Simulation summary

crystal & symmetry & system & functional & remark & cell volume per atom [Å³ per atom] & experiment \\
\hline
rhombohedral MnNi & R$\bar{3}$m & - & MEAM (force field) & - & 12 & MnNi (P4/mmm): volume = 11.89 Å³/atom (diffraction) \\
monoclinic ordered Ge$_{0.75}$Si$_{0.25}$ & P2$_{1}$/m & - & r2SCAN meta-GGA & - & 22 & - \\
trigonal Ge$_{2}$Si & P3m1 & +1% uniaxial strain parallel to [11$\bar{2}$0] & GGA-PBEsol & - & 22 & - \\
wurtzite HgSe & P6$_{3}$mc & - & PBE+D3(BJ) & - & 29 & HgSe (F-43m): volume = 27.98 Å³/atom (diffraction) \\
cubic Ni$_{2}$PdSn & Fm$\bar{3}$m & - & GGA-PBE & - & 14 & - \\
monoclinic CuZr & Cm & - & GGA-PBEsol & - & 17 & - \\
cubic LiNbO$_{3}$ & Pm$\bar{3}$m & - & MACE-MPA-0 (machine-learned potential) & - & 13 & LiNbO3 (R3c): volume = 10.61 Å³/atom (293 K, diffraction) \\
GaSb-I & - & -1.6% uniaxial strain parallel to [001] & r2SCAN meta-GGA & - & 29 & - \\
monoclinic Cu$_{2}$GeMnO$_{4}$ & Pc & - & PBE+U & - & 14 & - \\
Ca2Mg4PBi3 & P3m1 & - & r2SCAN meta-GGA & - & 28 & - \\
triclinic BaFe$_{2}$O$_{8}$P$_{2}$ & P$\bar{1}$ & +2.4% uniaxial strain parallel to [010] & SevenNet-l3i5 (machine-learned potential) & - & 13 & - \\
tetragonal Ru$_{2}$Si$_{3}$ & P$\bar{4}$c2 & (001) plane strained biaxially by +0.75% & GGA-PBEsol & - & 14 & unstrained Ru2Si3 (P-4c2): volume = 13.47 Å³/atom (diffraction) \\
wurtzite CdTe & P6$_{3}$mc & - & GGA-PBE & - & 36 & CdTe (F-43m): volume = 34.01 Å³/atom (diffraction) \\
ilmenite CdSnO3 & R-3 & +3% uniaxial strain along [0001] & PET-OMat-S (machine-learned potential) & - & 14 & - \\
Mn3PtTe4 & C2/m & no spin & DFT-LDA & - & 18 & - \\
hexagonal AlBaGaH$_{2}$O$_{3}$ & P$\bar{6}$2c & - & GGA-PBEsol & - & 13 & - \\
monoclinic CGeLi$_{4}$O$_{6}$ & C2 & at a pressure of 16 GPa & AM05 & - & 8 & - \\
hexagonal NaS & P$\bar{6}$2m & at a pressure of 6 GPa & r2SCAN meta-GGA & - & 19 & NaS (R-3m) at ambient pressure: volume = 26.23 Å³/atom (diffraction) \\
defect chalcopyrite CdGa$_{2}$S$_{4}$ & I$\bar{4}$ & - & GGA-PBE & - & 24 & volume = 22.37 Å³/atom (diffraction) \\
orthorhombic B$_{2}$CoFe & Pmn2$_{1}$ & - & GGA-PBE & - & 8 & - \\
trigonal C$_{2}$NbSi & P3m1 & - & PET-MAD-S 1.6 (machine-learned potential) & - & 12 & - \\
Ti4In2CN & P-3m1 & - & GGA-PBEsol & - & 14 & - \\
monoclinic Ga$_{2}$NP & Cm & - & PET-OMat-S (machine-learned potential) & - & 16 & - \\
MgTe & P63mc & - & DFT-LDA & - & 33 & - \\
chalcopyrite MgN$_{2}$Si & I$\bar{4}$2d & -1.5% uniaxial strain parallel to [110] & PET-MAD-S 1.6 (machine-learned potential) & - & 11 & - \\
Cu2CN2 & I4/mmm & - & GGA-PBEsol & - & 12 & - \\
rhombohedral FeN$_{2}$V & R$\bar{3}$m & - & MACE-MPA-0 (machine-learned potential) & doubtful: it relaxed to a cell whose proportions differ from the given one's by over 8% & 8 & - \\
orthorhombic perovskite KNbO$_{3}$ & - & - & GGA-PBEsol & - & 13 & volume = 12.94 Å³/atom (diffraction) \\
rhombohedral CaLa$_{2}$O$_{6}$Sn & R$\bar{3}$ & at a pressure of 3 GPa & PET-OMat-S (machine-learned potential) & - & 15 & - \\
rhombohedral Cl$_{8}$Hf$_{3}$Na$_{2}$ & R3m & - & PET-MAD-S 1.6 (machine-learned potential) & - & 23 & - \\
orthorhombic ClF$_{2}$NTi$_{2}$ & Pmmm & - & GGA-PBEsol & - & 13 & - \\
orthorhombic CdHgSe$_{3}$Zn & Imm2 & -2.25% uniaxial strain parallel to [100] & MACE-MPA-0 (machine-learned potential) & - & 28 & - \\